DFT results

r2SCAN+U gives the manganese vanadium oxide MnVO4 (space group Pc, #7) a density ρ of 4.66 g/cm3.
r2SCAN+rVV10 predicts that the potassium chromium bromide K2CrBr4 (space group P4/mmm, #123) has a conduction band edge spin splitting of 0.00 eV.
r2SCAN predicts that SmMgIn intermetallic (space group P-62m, #189) has a mean atomic volume of 26.4 A^3/atom. When SmMgIn (P-62m) is measured, the volume is 26.23 Å³/atom (diffraction).
r2SCAN predicts that the iron palladium telluride FePd2Te2 (space group Ibam, #72) has a formation energy per atom of -0.23 eV per atom.
r2SCANh predicts that SrCaZnN2 (space group I4mm) has a computed bandgap energy of 1.75 eV.
r2SCAN+rVV10 predicts that Al(OH)2F (space group P2_1/c, #14) has a computed bandgap energy of 7.05 eV.
r2SCAN+rVV10 gives Ba3Au2O6 (space group C2/m) (no spin) a density ρ of 7.78 g/cm3 and an E_coh per atom of 4.73 eV per atom.
r2SCAN+D4 gives (BrCl)(ICl) (space group Aem2, #39) a mean atomic volume of 31.9 A^3/atom.
HSE06 gives Li2CoBr2Cl2 (space group Cmmm, #65) a computed E_g^dir of 3.66 eV and a density ρ of 3.42 g/cm3.
r2SCANh gives SrMg2N2 (space group P-3m1) a computed bandgap energy of 3.06 eV.
HSE06 gives the radium platinum fluoride RaPtF6 (space group R-3m, #166) a computed E_g^dir of 4.87 eV.
PBE gives Rb2MgSiO4 (space group Pc) a formation energy per atom of -2.40 eV per atom.